Computed values

At the rigid-ion Morse (force field) level, Ti3SiO8 (C2/m) (-2% biaxial strain in the (001) plane) shows a mean atomic volume of 9.7 Å³/atom. At the PET-MAD-S 1.6 (machine-learned potential) level, zinc-blende GaP (F-43m) (remark: without LO-TO splitting) shows a highest-frequency Γ mode without LO–TO splitting of 350 1/cm. Experiment gives it a highest zone-centre phonon of 367 cm⁻¹ (zinc blende, Raman spectroscopy). At the LDA level, Al3As2Sb (P3m1) shows a mean atomic volume of 24.3 Å³/atom. At the SCAN level, α-MgSO4 (under uniaxial strain of -1.5% in the [010] direction) shows a harmonic average of the effective mass of holes over crystal directions of 2.070 m0.